First-principles data

| compound | space group | method | result | expt. |
|---|---|---|---|---|
| K4UO5 | P-1 | HSE | computed minimum direct energy gap 4.08 eV | - |
| CdI2-type ZrSe₂ | - | r2SCAN+rVV10 | computed minimum direct energy gap 1.35 eV | smallest direct gap = 1.61 eV |
| LuCuS₂ | P3m1, No. 156 | HSE | computed minimum direct energy gap 3.13 eV; computed band gap with SOC 2.40 eV | - |
| AgRhS₂ | R3m, No. 160 | HSE | computed minimum direct energy gap 1.84 eV | - |
| Ca₃Co₂O₆ | R3̄c, No. 167 | r²SCAN | computed minimum direct energy gap 0.24 eV | Ca3Co2O6 (R-3c): band gap = 1.55 eV (film, 100 nm, optical absorption) |
| Pb₂Sb₂Te₅ | P3̄m1, No. 164 | HSE | computed minimum direct energy gap 0.69 eV | - |
| Na₂HgO₂ | I4/mmm, No. 139 | HSE | computed minimum direct energy gap 2.99 eV | - |
| TlTaS3 | Pnma | r2SCAN+rVV10 | computed minimum direct energy gap 0.58 eV | optical gap = 0.78 eV (at an unstated temperature) |